Computed values

PBE gives NaLi₃C₂O₆ (space group #12) (12 GPa) a V/N of 8.5 Å^3/atom. MACE-MPA-0 (machine-learned potential) predicts that T1-phase NaNbO₃ has a V/N of 12.4 Å^3/atom. In experiments on NaNbO3 (Pbcm), the volume is 11.88 Å³/atom (diffraction).